Simulation summary

1. TiNbSn [Cmcm]: r2SCAN net magnetic moment 0.00 μB per atom
2. CuCoF₄ [Cmmm, no. 65]: r²SCAN+U net magnetic moment 0.33 μB per atom
3. FePO₄ [Pbca, no. 61]: r²SCAN+U net magnetic moment 0.00 μB per atom
4. Sr₈GaRh₃O₁₆ [I4̄2m, no. 121]: r2SCAN net magnetic moment 0.00 μB per atom
5. SrNiPaS₃ [Cmcm, no. 63]: r2SCAN net magnetic moment 0.00 μB per atom
6. V₁₂Al₃As [Pmmm, no. 47]: r2SCAN net magnetic moment 0.00 μB per atom
7. Ag3ClF3 [P-1]: r2SCAN net magnetic moment 0.00 μB per atom
8. NiCoAsO₆ [P3̄1c, no. 163]: r²SCAN+U net magnetic moment 0.44 μB per atom
9. Mg₄MnPt₁₅ [P4/mmm, no. 123]: r2SCAN net magnetic moment 0.00 μB per atom
10. Cr3FePd12 [P4/mmm]: r2SCAN net magnetic moment 0.00 μB per atom
11. ScHf₂Co₉ [R3̄m, no. 166]: r2SCAN net magnetic moment 0.97 μB per atom
12. Fe2Co5Si [Pbam]: r2SCAN net magnetic moment 1.65 μB per atom
13. CeGdH₂Cl₄ [P6̄m2, no. 187]: r²SCAN+rVV10 net magnetic moment 0.00 μB per atom
14. CeMgInBr6 [P-31c]: r²SCAN+U net magnetic moment 0.11 μB per atom
15. Na₄(O₂)₃ [Cc, no. 9]: r2SCAN net magnetic moment 0.10 μB per atom
16. monoclinic BaIrO3 [C2/m]: r2SCAN net magnetic moment 0.00 μB per atom [experimental value: net moment 0.006 μB/atom (a weak ferromagnet's, saturated only at 20 T, at 5 K)]
17. Tl₃Y₂NpTe₆ [C2/m, no. 12]: r²SCAN+rVV10 net magnetic moment 0.00 μB per atom
18. Ba₂PaPuO₆ [P2₁/c, no. 14]: r²SCAN+U net magnetic moment 0.00 μB per atom
19. K2MnS3 [Cmcm]: r²SCAN+rVV10 net magnetic moment 0.00 μB per atom
20. RbCoPuCl6 [P312]: r²SCAN+U net magnetic moment 0.22 μB per atom
21. CrPd15Cu4 [P4/mmm]: r2SCAN net magnetic moment 0.00 μB per atom
22. SrCa₂PuTe₄ [P2/m, no. 10]: r²SCAN+rVV10 net magnetic moment 0.74 μB per atom
23. NiSO₄ [Cmcm, no. 63]: r²SCAN+U net magnetic moment 0.00 μB per atom
24. A-type Am₂O₃: r2SCAN net magnetic moment 0.00 μB per atom
25. CsMgCo₂Br₈ [P1̄, no. 2]: r²SCAN+U+rVV10 net magnetic moment 0.00 μB per atom
26. KTl2Ni2F7 [I4/mmm]: r²SCAN+U net magnetic moment 0.00 μB per atom
27. Na₄LiCe₃S₈ [R3̄m, no. 166]: r2SCAN net magnetic moment 0.06 μB per atom
28. Ba₂La₃Ti₂Nb₂O₁₅ [P3̄c1, no. 165]: r²SCAN+U net magnetic moment 0.04 μB per atom
29. Zr6Pd5Zn [P-1]: r2SCAN net magnetic moment 0.00 μB per atom
30. antiperovskite Ti₃TlC: r2SCAN net magnetic moment 0.00 μB per atom
31. Co2(AsO4)Cl [P21/m]: r²SCAN+U net magnetic moment 0.00 μB per atom
32. Co5As2 [P63cm]: r2SCAN net magnetic moment 0.78 μB per atom